Calculated properties

At the MACE-MPA-0 (machine-learned potential) level, ordered Ga0.5Al0.5As in R3m, no. 160 (under biaxial strain of -2.4% in the (0001) plane) shows a strain energy per atom of 13.93 meV per atom and an average of the two in-plane principal stresses (tension taken as positive) of -4.069 GPa.

At the SevenNet-l3i5 (machine-learned potential) level, NbFeSb half-Heusler shows a formation energy from the elements of -0.34 eV/atom.

At the GGA-PBEsol level, TiSi2C3 in P63mc, no. 186 (remark: doubtful) shows a static dielectric constant ε0 of 16.8.

According to GGA-PBEsol, BiScO3 in P4mm (at 8 GPa) has an a-axis length of 3.794 Å, a unit-cell edge length c of 4.557 Å, a density of 7.644 g/cm³, a mean nearest-neighbour distance of 2.036 Å, a shortest Sc nearest-neighbour distance of 1.925 Å and a longest Sc–X distance (X = first-shell neighbor) of 2.010 Å.

At the revTPSS level, Rb2CdSe2O6 in R-3m, no. 166 shows a formation energy from the elements of -1.26 eV/atom.

At the GGA-PBEsol level, LaNi3Pb2 in P6/mmm, no. 191 (under 4.5 GPa pressure) shows a N(E) within ~0.2 eV of EF of 1.077 states/eV per atom.

According to r²SCAN, CoPtNi2Si4 in Pm, no. 6 has a N(E) within ~0.2 eV of EF of 0.268 states/eV per atom.

In the lab, BaZrO3 (Pm-3m) at ambient pressure shows a volume of 14.73 Å³/atom (diffraction). According to GGA-PBE, cubic BaZrO3 in Pm-3m (at 4 GPa) has a mean atomic volume of 14.7 Å³/atom.

According to PW91, Ni2CuAl3 in Pm, no. 6 (under biaxial strain of +1.5% in the (100) plane) has a N(E) within ~0.2 eV of EF of 0.404 states/eV per atom.

According to r²SCAN, Zn3Sn in I4/mmm has a mean atomic volume of 17.7 Å³/atom.

Experimentally, SiC (cubic, beta, F-43m) has a formation enthalpy of -65.3 kJ/mol (298.15 K). According to GGA-PBEsol, SiC in R3m has a formation energy from the elements of -0.10 eV/atom.

According to GGA-PBE, ordered Ga0.25Sc0.75N in P-43m, no. 215 has a Voigt–Reuss–Hill shear modulus of 47.18 GPa, a VRH Young's modulus of 127.5 GPa, an elastic stiffness constant C11 of 178.2 GPa, an elastic stiffness constant C12 of 125.6 GPa and an elastic stiffness constant C44 of 69.77 GPa.

At the r2SCAN+D3(BJ) level, a sheet of Sb2SSeI2 (-1.5% biaxial strain in its plane) (remark: doubtful) shows an electron effective mass of 0.56 mₑ.

At the r2SCAN+D3(BJ) level, NbMo3Se8 in Pmm2, no. 25 (under uniaxial strain of +1.5% in the [001] direction) shows a mean atomic volume of 20.9 Å³/atom.

At the GGA-PBEsol level, In2GaN3 in Pm, no. 6 (under uniaxial strain of -1.2% in the [010] direction) shows an a-axis length of 5.956 Å, a length of lattice vector b of 3.358 Å, a unit-cell edge length c of 8.382 Å, a density of 6.764 g/cm³, a mean nearest-neighbour distance of 2.032 Å and a shortest Ga nearest-neighbour distance of 1.957 Å.

According to GGA-PBEsol, Hg2TiSe4 in I-4, no. 82 has a mean atomic volume of 26.6 Å³/atom.

At the r²SCAN level, ordered Cd0.5Zn0.5S0.5Se0.5 in Pmm2, no. 25 (under biaxial strain of +1.5% in the (100) plane) shows a strain energy per atom of 3.715 meV per atom and an average of the two in-plane principal stresses (tension taken as positive) of 1.648 GPa.

At the SevenNet-0 (machine-learned potential) level, PbGe5C2 in P3m1, no. 156 (under 4 GPa pressure) shows a mean atomic volume of 17.2 Å³/atom.

At the HSE06@PBE level, a two-dimensional crystal of In3Al2GaSe6 (+2.25% uniaxial strain along the shortest lattice vector, other dimensions fixed) shows a calculated direct band gap of 2.263 eV.

At the PBE+D3(BJ) level, Zr2CS2 in I4/mmm shows a lowest q = 0 optical phonon frequency ν_opt (minus sign if imaginary) of 70.94 cm^-1.

According to MACE-MPA-0 (machine-learned potential), ordered Co2Ti0.5Zr0.5Si2 in C2/m, no. 12 has a lowest q = 0 optical phonon frequency ν_opt (minus sign if imaginary) of 108.7 cm^-1.

According to GGA-PBE, LaLuAl2O6 in P-3m1 has an electron effective mass of 0.39 mₑ.

According to GFN1-xTB (tight binding), ordered InP0.75As0.25 in R-3m, no. 166 has a K0 of 97 GPa.

According to GGA-PBEsol, NbTi3C4 in Pmmm, no. 47 has a longest Ti–X distance (X = first-shell neighbor) of 2.184 Å.